At the DFT-r2SCAN level, Ni2AuAgSn4 (P2/m) shows a N(E) within ~0.2 eV of E$_{F}$ of 0.419 states/eV per atom, a VRH shear modulus G of 38.06 GPa, a Young's modulus (Voigt–Reuss–Hill average) of 101.4 GPa, a Poisson's ratio (Voigt–Reuss–Hill average) of 0.332, a longitudinal wave velocity of the polycrystalline aggregate of 3.994 km/s and a polycrystalline transverse sound velocity of 2.003 km/s.
According to DFT-HSE06, monoclinic Ta$_{6}$Te (C2/c) has an average volume per atom of 20 A^3/atom.
According to DFT (LDA), NaCl-type neptunium arsenide has an average volume per atom of 23 A^3/atom. In the lab, it shows a volume of 24.67 Å³/atom (diffraction).
According to optB88-vdW, orthorhombic ZrNbSiGe (Pmmm) (+1% biaxial strain in the (100) plane, other dimensions held) has a N(E) within ~0.2 eV of E$_{F}$ of 0.580 states/eV per atom and a mean magnitude of the group velocity on the Fermi surface of 5.280 10⁵ m/s.